We ran HISS on the (110) BiTaTi2 surface (space group P4/mmm, no. 123) (7.4 Å slab) (remark: doubtful: it includes the strain energy of another functional's geometry) and found that its surface energy is 1.43 J/m2.

We ran HSE06 hybrid DFT on the (10-10) Pd2Sn surface (space group P-62m, no. 189) (19.2 Å slab) and found that its density of states within about 0.2 eV of the Fermi level is 0.237 states/eV per atom.

When the (11-20) AgBr3 surface (space group R-3m, no. 166) (4.2 Å slab) is calculated with r2SCAN meta-GGA, the ionization energy is 6.50 eV.

We ran r2SCAN meta-GGA on a neutral H interstitial in YHBr2 (space group R3m) (28-atom cell) and found that its calculated widest gap near the Fermi level is 4.018 eV and its calculated gap between filled and empty levels is 0.000 eV.

When a sheet of NbTi2SnS8 (space group C2) (1 layer) is calculated with rev-vdW-DF2, the work function is 5.91 eV.

Measurements on Ta (Im-3m) find a volume of 18.01 Å³/atom (diffraction). When Ta (elemental tantalum) (space group Im-3m, no. 229) is calculated with PET-MAD-S 1.6 (machine-learned potential), the volume is 18.1 Å³/atom.

We ran DFT (PBEsol) on neutral V(As) in As2MgNi4 (space group P42/mnm, no. 136) (28 atoms per supercell, pure elements as reference) and found that its defect formation energy is 1.93 eV.

We ran r²SCAN+SOC on the (100) AsBaGaRh2 surface (space group I4mm, no. 107) (8.4 Å slab) (remark: doubtful: it includes the strain energy of another functional's geometry) and found that its surface energy is 1.10 J/m2.

When IrV8 (space group I4/mmm, no. 139) is calculated with PET-OMat-S (machine-learned potential), the energy of formation is -0.23 eV/atom.

We ran AM05 on Nb(Ti) in Fe4MnTi (space group F-43m, no. 216) (1 out of 4) (remark: doubtful) and found that its density of states within about 0.4 eV of the Fermi level is 0.845 states/eV per atom, its spin polarisation near the Fermi level is 11.03 %, its net spin moment of the cell is 42.17 μB and its largest spin moment on one atom is 3.360 μB.

When the (10-10) AgZn6Zr2 surface (space group P6/mmm, no. 191) (13.1 Å slab) is calculated with DFT (PBEsol), the work function is 4.33 eV.

We ran DFT (PBEsol) on Al6La2Zn3 (space group P-62m, no. 189) and found that its lowest optical phonon at the zone centre (negative if imaginary) is 99.29 cm⁻¹.